Simulation summary

DFT-PBEsol gives Fe2Ni3Cu (P4/mmm) a magnetization M of 1.10 μB/atom.
DFT-PBEsol gives UAu$_2$Al$_2$ (Cmme, orthorhombic) (remark: not the ground state) a magnetization M of 0.47 μB/atom.
HSEsol predicts that FeAlO$_4$(110) (I4$_1$md, tetragonal) (8.7 Å thick film) (remark: not the ground state) has a magnetization M of 0.50 μB/atom.
DFT-PBEsol predicts that MnRhCoGa(110) (F$\bar{4}$3m, cubic) (4.1 Å thick film) has a magnetization M of 1.19 μB/atom.
N12 predicts that Co$_6$Pd (I4/mmm, tetragonal) has a magnetization M of 1.42 μB/atom.
BEEF-vdW gives CdVO$_3$ (Pnma, orthorhombic) a magnetization M of 0.20 μB/atom. Measurements on CdVO3 (Pnma) find a net moment of 0.2 μB/atom (roughly, at 2 K, by SQUID magnetometry, on a polycrystal).
DFT-HSE06 predicts that TaCo$_3$(10$\bar{1}$0) (P6$_3$/mmc, hexagonal) (8.8 Å thick film) has a magnetization M of 0.77 μB/atom.
optB88-vdW gives the (010) surface of MnPt2Zn8 (Immm) (7.0 Å film) (remark: not the ground state) a magnetization M of 0.34 μB/atom.
DFT-r2SCAN gives a (101) thin film of Ti$_3$MoCo$_2$ (≈9-Å-thick layer, film plane {310} in the underlying cubic frame, outermost Co exchanged for Rh) a magnetization M of 0.28 μB/atom.
TM gives a (100) film of CrRh8 (about 8 Å thick ({110} on the underlying cubic axes), with Au for the outermost Rh) a magnetization M of 0.09 μB/atom.
DFT-PBEsol gives CmO$_2$(110) (Fm$\bar{3}$m, cubic) (9.5 Å thick film) a magnetization M of 2.00 μB/atom.
SOGGA predicts that CoPt5 (P4/mmm) has a magnetization M of 0.48 μB/atom.